First-principles data

Ge$_2$N$_4$Si (I$\bar{4}$2d, no. 122), -2% uniaxial strain along [001]
functional: PET-OMAD-S (machine-learned potential)
V/N: 10.6 Å³/atom

Au$_2$V (Immm, no. 71)
functional: GGA-PBEsol
remark: not the ground state
V/N: 15.9 Å³/atom
experiment: Au2V (Cmcm): volume = 15.93 Å³/atom (diffraction)